DFT results

## inverse spinel NiFe2O4 (Imma), (110) surface
DFT-r2SCAN results
remark: may be polar
surface energy σ: 1.5 J/m²

## PdTi39N40 (I4)
DFT-r2SCAN results
calculated density: 5.51 g/cm³
cohesive energy: 6.60 eV atom⁻¹
D(EF): 0.40 per eV per atom

## Tl2TiO3(1 0 0) surface (Cmcm)
DFT-r2SCAN results
surface energy σ: 0.2 J/m²

## Pt2PbSb(1 0 3) surface (Pmmn)
DFT-PBEsol results
electron work function: 4.4 eV

## Co10Sb3 (P6_3/mmc)
DFT-r2SCAN results
calculated density: 8.28 g/cm³
ΔE vs. competing phases: 179 meV per atom
cohesive energy: 4.09 eV atom⁻¹
D(EF): 0.82 per eV per atom

## K2Ba3Hf2O5ClF5 (P4/nmm)
r²SCAN+rVV10 results
net spin moment: 0.0 μB per atom

## MgBeSi2N4 (Pc)
DFT-HSE06 results
theoretical smallest direct gap: 6.66 eV

## pyrite-type SiO2
PBE0 results
volume: 7 Å3/atom
measured: SiO2 (P3221): volume 12.56 Å³/atom (298 K, diffraction)

## Ta6Ir2Pt5Sn7 (C2), He at an interstitial site (He_i)
DFT-r2SCAN results
difference in total cell magnetic moment (with minus without one interstitial He atom): 0.00 Bohr magnetons

## V4RuPt7 (Cmm2)
DFT (LDA) results
ΔHf: -0.5 eV atom⁻¹

## K2Li2Zn3S5 (I-4)
DD-RSH-CAM with spin-orbit coupling results
theoretical DD-RSH-CAM Eg(min. direct) − Eg(fundamental): 0.02 eV

## LaB2C (R-3m)
DFT-r2SCAN results
net spin moment: 0.0 μB per atom

## NbCu2Au15In2(3 2 -1) surface (C2/m)
DFT-r2SCAN results
E_ads(H) from r2SCAN: -0.27 eV

## SrCaBN2H (Pnma)
DFT-r2SCAN results
calculated density: 3.08 g/cm³
ΔE vs. competing phases: 38 meV per atom
cohesive energy: 4.80 eV atom⁻¹

## Ruddlesden-Popper Sr2ZrO4
DFT-r2SCAN results
calculated density: 5.07 g/cm³
ΔE vs. competing phases: 34 meV per atom
cohesive energy: 6.33 eV atom⁻¹

## NiPbBi2(1 0 1) surface (Pnma), non-spin-polarized
DFT-PBEsol results
electron work function: 3.8 eV